Calculated properties

Within r2SCAN+rVV10, WSe3 (Ama2) is found to have a magnetic moment of 0.0 μB per atom.
Within r²SCAN, CoTi2S4 (C2/m) is found to have a formation energy of -1.3 eV per atom.
Within HSE, AlP (#136) is found to have a theoretical band gap of 2.5 eV. In experiments on AlP (zincblende, F-43m), the band gap is 2.41 eV (298 K, indirect).
Within RPBE, LaAuGe (#186) (compare: elements) is found to have a volume in RPBE of 24.78 Å³ per atom and a formation energy in RPBE of -0.874 eV per atom. In experiments on it, the volume is 23.45 Å³/atom (diffraction).